Computed values

Within LDA, AlMn6Si (#200) (keeping the Mo6AlSi lattice) is found to have a near-Fermi-level density of states (DOS, window half-width ≈ 0.2 eV) of 1.865 states/eV per atom, an electron spin polarization in an energy window around EF of -11.51 % and a largest single-site spin moment (m_max) of 2.708 Bohr magnetons.

Within r²SCAN, NiCoB2 (#11) (uniaxial [001] strain of -2.4%) (remark: doubtful: the average over energy may be far from the value at the Fermi level itself, and can even change the other way) is found to have a near-Fermi-level density of states (DOS, window half-width ≈ 0.2 eV) of 0.426 states/eV per atom.

Ge2PbC3 (#156) was studied in rev-vdW-DF2, where its near-Fermi-level density of states (DOS, window half-width ≈ 0.2 eV) equals 0.190 states/eV per atom.

Pb4AuRh (#97) (+2% (001) biaxial strain) was studied in LDA, where its near-Fermi-level density of states (DOS, window half-width ≈ 0.2 eV) equals 0.511 states/eV per atom, its energy difference ΔE with respect to the unstrained lattice equals 7.520 meV atom⁻¹ and its average in-plane stress (tensile positive) equals 2.616 GPa.

In the lab, NiCo (alloy, Fm-3m) shows an ordered moment of 1.8 μB (for Co, neutron diffuse scattering). NiCo (#166) was studied in WC, where its near-Fermi-level density of states (DOS, window half-width ≈ 0.2 eV) equals 1.079 states/eV per atom, its average Fermi velocity equals 3.483 10⁵ m/s, its electron spin polarization in an energy window around EF equals -71.26 % and its largest single-site spin moment (m_max) equals 1.628 Bohr magnetons.

Within PBE+D3(BJ), MoTaSe4 (#187) (uniaxial [11-20] strain of +1%) is found to have a near-Fermi-level density of states (DOS, window half-width ≈ 0.2 eV) of 0.437 states/eV per atom.

Be3AlPBi2 (P-6m2) was studied in GGA-PBE, where its near-Fermi-level density of states (DOS, window half-width ≈ 0.2 eV) equals 0.242 states/eV per atom.

sulfur hexachloride (#229) was studied in LDA, where its near-Fermi-level density of states (DOS, window half-width ≈ 0.2 eV) equals 0.962 states/eV per atom, its elastic constant C11 equals 94.79 GPa, its elastic constant C12 equals 11.41 GPa and its elastic constant C44 equals -11.01 GPa.

Within GGA-PBE, NiPdCoFe (#47) is found to have a near-Fermi-level density of states (DOS, window half-width ≈ 0.2 eV) of 0.724 states/eV per atom, an electron spin polarization in an energy window around EF of -60.58 % and a largest single-site spin moment (m_max) of 2.925 Bohr magnetons.

PtSi2C2Sn (#44) (uniaxial [100] strain of +2%) was studied in GGA-PBE (remark: doubtful), where its near-Fermi-level density of states (DOS, window half-width ≈ 0.2 eV) equals 0.161 states/eV per atom.

Zr4MoN5 (R-3m) (on the lattice of Ti4MoN5) was studied in GGA-PBE (remark: doubtful), where its near-Fermi-level density of states (DOS, window half-width ≈ 0.2 eV) equals 0.323 states/eV per atom.

Within GGA-PBEsol, NaAlGa (P4/nmm) (remark: doubtful) is found to have a near-Fermi-level density of states (DOS, window half-width ≈ 0.2 eV) of 0.376 states/eV per atom.